DFT results

WMoS2Se2 (Cm), (100) plane strained biaxially by +0.75% by r2SCAN+D3(BJ) → calculated E_gap 0.96 eV [experimental value: WMoS2Se2 (alloy, P63/mmc): optical gap = 1.74 eV (nanostructure, UV-Vis absorbance)]
RbKCa2F6 (Fm-3m), +2% uniaxial deformation along [001] by r2SCAN+D4 → calculated E_gap 7.14 eV
Al2TeSe (R3m) by PBE+D3(BJ) → calculated E_gap 0.99 eV
Fe2GeS2Se (Pc) by GLLB-SC → calculated E_gap 0.58 eV
A15 Cr3Ga (Pm-3n), constrained to the V3Ga lattice by PBEsol → calculated E_gap 0.00 eV
AlB3N4 (C2/m), (001) plane strained biaxially by +1% by r2SCAN+rVV10 → calculated E_gap 3.09 eV
ZnGeCl6 (R-3), on the lattice of ZnSnCl6 by HSE06@PBE → calculated E_gap 2.21 eV
SrCaSn2O6 (Fm-3m) by r2SCAN → calculated E_gap 2.40 eV
NbS2, two-dimensional (2D) nanosheet, ε_biax = +1.5% in plane by GFN1-xTB (tight binding) → calculated E_gap 0.00 eV
ScPb2NbO6 (P4/mmm) by PBEsol → calculated E_gap 1.34 eV [experimental value: ScPb2NbO6 (alloy, Pm-3m): band gap = 3.2 eV (optical absorption edge)]
NiNb2O6 (P4_2/mnm) by PBEsol → calculated E_gap 0.62 eV [experimental value: NiNb2O6 (columbite-type orthorhombic, Pbcn): band gap = 2.2 eV]
La2NiO4 (Fmmm), sheared by +6.75% between the [001] and [110] axes by PBEsol (remark: doubtful: two programs disagree under PBEsol) → calculated E_gap 0.13 eV [experimental value: unstrained La2NiO4 (Cmce): band gap = 4.0 eV (charge-transfer gap from optical and X-ray absorption spectra)]